Calculated properties

compound & space group & case & method & remark & highest optical phonon frequency at Γ [cm⁻¹] & experiment \\
\hline
La$_{2}$AgCuSi$_{2}$ & P$\bar{6}$m2, #187 & - & DFT-PBEsol & without LO-TO splitting & 301 & - \\
Pd$_{5}$Ge & C2/m, #12 & using the Ni$_{5}$Ge cell parameters & MACE-MPA-0 (machine-learned potential) & without LO-TO splitting & 399 & - \\
MgTi$_{5}$ & P$\bar{6}$m2, #187 & at 10 GPa & PET-OMAD-S (machine-learned potential) & without LO-TO splitting & 333 & - \\
HfPt$_{2}$Cu & I4/mmm, #139 & - & DFT-HSE06 & without LO-TO splitting & 177 & - \\
Rb$_{2}$BaCd$_{2}$O$_{4}$ & C2/m, #12 & using the Cs$_{2}$BaCd$_{2}$O$_{4}$ cell parameters & DFT-r2SCAN & without LO-TO splitting & 470 & - \\
Mg$_{4}$SeTe$_{3}$ & R3m, #160 & using the Mg$_{4}$STe$_{3}$ cell parameters & DFT-r2SCAN & without LO-TO splitting & 319 & - \\
Na$_{3}$Li$_{3}$TePo$_{2}$ & Imm2, #44 & uniaxially strained by +2.25% along [001] & DFT-r2SCAN & without LO-TO splitting & 253 & - \\
PbCdSe$_{2}$ & R$\bar{3}$m, #166 & uniaxially strained by -1% along [0001] & DFT-PBEsol & without LO-TO splitting & 153 & - \\
Zr2Ga & I4/mcm & - & HISS & without LO-TO splitting & 238 & - \\
Zn$_{2}$SeTe & P3m1, #156 & - & PET-OMAD-S (machine-learned potential) & without LO-TO splitting & 209 & - \\
Li3InAl2Se6 & I-4 & - & DFT-r2SCAN & without LO-TO splitting & 400 & - \\
BaAl$_{2}$Si$_{2}$ & P$\bar{3}$m1, #164 & - & PET-OMat-S (machine-learned potential) & without LO-TO splitting & 330 & - \\
manganese disulphide & R$\bar{3}$m, #166 & - & vdW-DF-cx & without LO-TO splitting & 357 & MnS2 (pyrite, Pa-3): highest zone-centre phonon = 480 cm⁻¹ (powder, Raman scattering in diamond anvil cell) \\
Cs$_{2}$RbAsF$_{6}$ & Fm$\bar{3}$m, #225 & uniaxially strained by +0.8% along [110] & PET-MAD-S 1.6 (machine-learned potential) & without LO-TO splitting & 458 & - \\
Cs2CaGeCl6 & Fm-3m & - & vdW-DF3-opt2 & without LO-TO splitting & 274 & - \\
Ba$_{2}$Au$_{2}$Sn & Immm, #71 & under biaxial strain of +1.5% in the (100) plane & DFT-PBEsol & without LO-TO splitting & 102 & - \\
SrCo$_{2}$Pb$_{2}$ & I4/mmm, #139 & using the SrCo$_{2}$Sn$_{2}$ cell parameters & DFT-r2SCAN & without LO-TO splitting & 235 & - \\
PtSSe & C2/m, #12 & (100)-plane biaxial strain: +2.4%, cell clamped out of plane & HSE06+D3(BJ) & without LO-TO splitting & 347 & - \\
MgZnSe$_{2}$ & R3m, #160 & under biaxial strain of -3% in the (0001) plane & DFT-PBEsol & without LO-TO splitting & 310 & - \\
diindium sulfide & Cmcm, #63 & under biaxial strain of -4.5% in the (001) plane & PET-OMat-S (machine-learned potential) & without LO-TO splitting & 192 & - \\
CaAg$_{4}$P$_{2}$ & Cmmm, #65 & under biaxial strain of -0.8% in the (001) plane & DFT-HSE06 & without LO-TO splitting & 425 & - \\
CuAu-type NbIr & - & under biaxial strain of -1.6% in the (110) plane & DFT-PBEsol & without LO-TO splitting & 215 & - \\
AuCuAl$_{2}$Se$_{4}$ & I$\bar{4}$, #82 & - & DFT-r2SCAN & without LO-TO splitting & 367 & - \\
MoPt2-type WPt$_{2}$ & - & (001)-plane biaxial strain: +3%, cell clamped out of plane & DFT-PBEsol & without LO-TO splitting & 178 & - \\
Mo$_{2}$SSe$_{2}$Te & R3m, #160 & under biaxial strain of +1.2% in the (0001) plane & rVV10 & without LO-TO splitting & 394 & - \\
Hf$_{2}$PtSe$_{6}$ & R$\bar{3}$, #148 & - & r2SCAN+D3(BJ) & without LO-TO splitting & 225 & - \\
Ag3TaS3Te & R3m & - & DFT-PBEsol & without LO-TO splitting & 392 & - \\
HfNbMo$_{2}$ & P4/mmm, #123 & - & DFT-PBEsol & without LO-TO splitting & 246 & - \\
Hg$_{3}$SSe$_{2}$ & P3m1, #156 & uniaxially strained by -2.4% along [11$\bar{2}$0] & GAM & without LO-TO splitting & 236 & - \\
NbPd2Pt & P4/mmm & - & DFT-HSE06 & without LO-TO splitting & 205 & - \\
Cs2TlInBr4 & P2/m & - & DFT-PBEsol & without LO-TO splitting & 90 & - \\
Zr6WPt & I4/mmm & -1.6% uniaxial strain along [110] & DFT-HSE06 & without LO-TO splitting & 210 & - \\